Calculated properties

1. LaCoNiP2 (I-4m2), +1% biaxial strain in the (001) plane: PBEsol (remark: without LO-TO splitting) highest zone-center phonon 348 cm⁻¹
2. löllingite (iron diarsenide): BEEF-vdW volume 15.5 Å³ per atom; vs measured: volume = 15.23 Å³/atom (diffraction)
3. tetragonal MgCdSi2As4 (I-4), +2.4% uniaxial strain along [110]: mTASK calculated band gap 2.22 eV
4. rhombohedral VTiCN (R3m): HISS lowest optical phonon at the zone centre (negative if imaginary) 199.7 cm⁻¹
5. trigonal InAuNiSn (P3m1): HSE06 elastic Debye temperature 219.9 K
6. TiAgAl6 (P4/mmm): PBEsol (remark: doubtful: the cell is unstable against strain in DFT) elastic constant C11 158.2 GPa, elastic constant C12 78.04 GPa, elastic constant C13 72.68 GPa, elastic constant C33 145.7 GPa, elastic constant C44 -35.25 GPa
7. tetragonal Ti4NiZn (P4/mmm): PBEsol volume 14.9 Å³ per atom
8. hexagonal YAlSi (P-62m): PBEsol density of states within about 0.2 eV of the Fermi level 0.317 states/eV per atom
9. trigonal In2NAs (P3m1): r2SCAN density of states within about 0.2 eV of the Fermi level 0.151 states/eV per atom, mean Fermi velocity 3.362 10⁵ m/s
10. Y2Cu3Zn (R-3m): N12 formation energy -0.16 eV per atom
11. CdZn4Te5 (P3m1), +2% biaxial strain in the (0001) plane, other dimensions held: r2SCAN mean distance to the nearest neighbour 2.690 Å, shortest distance from Cd to its first shell of neighbours 2.806 Å, longest distance from Cd to its first shell of neighbours 2.846 Å
12. tetragonal TiWAl (I4mm): PBEsol lattice constant a 3.277 Å, lattice constant c 8.693 Å, density 9.202 g/cm³, mean distance to the nearest neighbour 2.698 Å